Formula, Space group, System, Method, Remark, Result, experiment
SnPbSSe, -, sheet, DFT-PBEsol, -, valence band maximum below the vacuum level 4.24 eV, -
delta-TiH2, "Fm-3m, #225", -, DFT-PBE, -, ΔEf -0.49 eV/atom, "formation enthalpy = -144.4 kJ/mol (powder, experimental value quoted from a compilation)"
Zr2CN, "P4/mmm, #123", "neutral interstitial C, supercell size: 32 atoms", DFT-r2SCAN, -, DOS near EF (about ±0.4 eV) 0.241 states/eV per atom, -
Cu7Zn, "P2/m, #10", "neutral Cu vacancy (site 3 of 5), 32-atom supercell, Zn-rich conditions", PET-OMAD-S (machine-learned potential), -, ΔEf 1.21 eV, -
La3YAl4O12, "Im-3m, #229", -, DFT-r2SCAN, -, average volume per atom 10.6 Å^3/atom, -
ordered Ta0.5Nb0.5N, "P-6m2, #187", -, DFT-PBEsol, -, B0 354 GPa, -
Na2H, "P-3m1, #164", "neutral H vacancy, supercell size: 27 atoms", PBEsol+D3(BJ), -, DOS near EF (about ±0.4 eV) 0.210 states/eV per atom, -
Mg6CdHgF16, C2/m, -, DFT-r2SCAN, -, CBM effective mass 1.02 m_0, -
B1 PbSe, -, "Cl replacing Se, site fraction 1/16", DFT-PBEsol, -, calculated HOMO-LUMO gap 0.000 eV, -
NaLaOSe, "R3m, #160", -, DFT-r2SCAN, -, calculated electronic band gap 2.58 eV, -
TiAg, "P4/nmm, #129", "(110) surface, 4.0 Å thick film", WC, -, WF 3.61 eV, -
Al3NP2, "C222, #21", "neutral N on the P site (site 1 of 3), vs. pure elements, 24 atoms/cell", DFT-PBEsol, -, ΔEf -0.66 eV, -
VSiC2, P3m1, "(11-20) surface, 7.8 Å film", DFT-PBEsol, -, WF 4.43 eV, -
CoCuSn2, "P-3m1, #164", "(10-10) surface, 10.3 Å thick film", DFT-r2SCAN, -, WF 4.35 eV, -
In3GaSe4, Pm, "sheet, 1 layer", DFT-HSE06, doubtful, electron affinity (EA) 3.97 eV, -
HfZr2TiSi4, "Pm, #6", "neutral Si vacancy (site 1 of 4), vs. pure elements, 32 atoms/cell", DFT-r2SCAN, -, ΔEf 2.77 eV, -